Computed values

Crystal; Space group; System; experiment; Functional; Remark; Result
orthorhombic ordered In0.75Ga0.25Se; Cmmm; -1.5% [001] uniaxial strain; -; r2SCAN meta-GGA; -; "near-Fermi-level density of states (DOS, window half-width ≈ 0.2 eV) 0.352 states/eV per atom; E_strained − E_unstrained 0.872 meV per atom; applied uniaxial stress (σ > 0 for tension) -0.858 GPa"
rhombohedral Mg2TiGeO6; R3; -; -; MACE-MPA-0+D3(BJ) (machine-learned potential); -; ΔE_f -2.8 eV per atom
orthorhombic Ru5Si3; Pbam; (001) plane strained biaxially by -0.8%; -; DFT (PBEsol); doubtful: the average over energy may be far from the value at the Fermi level itself, and can even change the other way; near-Fermi-level density of states (DOS, window half-width ≈ 0.4 eV) 0.711 states/eV per atom
tetragonal Fe3CoNi2; P4/mmm; (001) plane strained biaxially by +2%; -; r2SCAN meta-GGA; -; calculated bandgap 0.0 eV
K2PdCl4; P4/mmm; +1.5% biaxial strain in the (001) plane, other dimensions held; unstrained K2PdCl4 (P4/mmm): optical gap 1.83 eV (single crystal, 8 K, optical absorption); DFT-LDA; -; calculated bandgap 1.4 eV
In2SeS; P3m1; at 6 GPa; -; HSE06@PBE; -; calculated E_g (direct) 1.543 eV
Hf2TiS3Se3; -; sheet; -; DFT (PBE); -; IP 5.6 eV
hexagonal K2Zn3N2Te; P6/mmm; P = 1.5 GPa; -; HSE06 hybrid DFT; -; calculated E_g (direct) 1.901 eV